Simulation summary

Compound; Space group; Case; experiment; Theory; Remark; Volume [Å³/atom]
Sc2Cu2Sn; P4/mbm; -; -; TM; doubtful: the cell isn't fully relaxed; 17.5
foordite (SnNb2O6); -; +4.5% biaxial strain in the (001) plane; unstrained SnNb2O6 (C2/c): volume = 12.87 Å³/atom (diffraction); PBEsol; -; 13.6
Be2SnPbAs4; I-4; -; -; PET-MAD-S 1.6 (machine-learned potential); -; 22.8
KAlTe2; I4/mcm; -; -; r²SCAN; -; 32.8
GaSbO4; C2/m; -; -; r²SCAN; -; 12.4
YAu2Zn5; Immm; -0.75% biaxial strain in the (001) plane; -; PET-OMAD-S (machine-learned potential); -; 17.1
Rh2O3(II)-type In2O3; -; -; In2O3 (R-3c): volume = 12.61 Å³/atom (diffraction); LDA; -; 12.2
RuNi7Ge4; P-3m1; -; -; HSE06; -; 11.7
CS2; P4_2/mnm; -; -; LDA; -; 23.0
PtTe2; Pa-3; -; PtTe2 (P-3m1): volume = 24.43 Å³/atom (diffraction); SCAN; -; 23.6
SnPtS4; P3m1; -1% biaxial strain in the (0001) plane; -; r²SCAN+rVV10; -; 21.0
Sc4AuCu2Ga; R-3m; -; -; HSE06; -; 18.4
NbTiMoS6; P3m1; +1% biaxial strain in the (0001) plane; -; r²SCAN+D3(BJ); -; 19.0
C8H20Cu2I2N4S4; P-1; at 1 GPa; C8H20Cu2I2N4S4 (P-1) at ambient pressure: volume = 12.75 Å³/atom (296 K, diffraction); r²SCAN+D3(BJ); -; 11.3
IrPt; I4_1/amd; -; -; PBEsol; -; 14.5
Pt7Al; Fm-3m; +2% uniaxial strain along [111]; -; GFN1-xTB (tight binding); -; 16.3
C4H20B4Cl2N2O6; P-1; +0.8% uniaxial strain along [010]; -; PET-OMat-S+D3(BJ) (machine-learned potential); -; 9.5
Ba2SrCdTe4; Imma; Imma order with 46% unlike pairs; -; r²SCAN; -; 38.4
V6CuTeSe; P-6; -; -; SevenNet-l3i5 (machine-learned potential); doubtful: it relaxed to a cell whose proportions differ from the given one's by over 8%; 14.7
TiFe2Al; P4/mmm; -0.75% biaxial strain in the (100) plane; -; PBEsol; -; 11.9
CuSbF6; P3m1; -; -; r²SCAN+D3(BJ); -; 16.9
PbMg2ZnTe4; Pmm2; -; -; LDA; -; 34.1
Hf3CuCo2; P-3m1; -; -; PET-OMat-S (machine-learned potential); -; 16.0
Ba4SnGeBi4; Cm; +2.4% biaxial strain in the (010) plane; -; r²SCAN; -; 40.0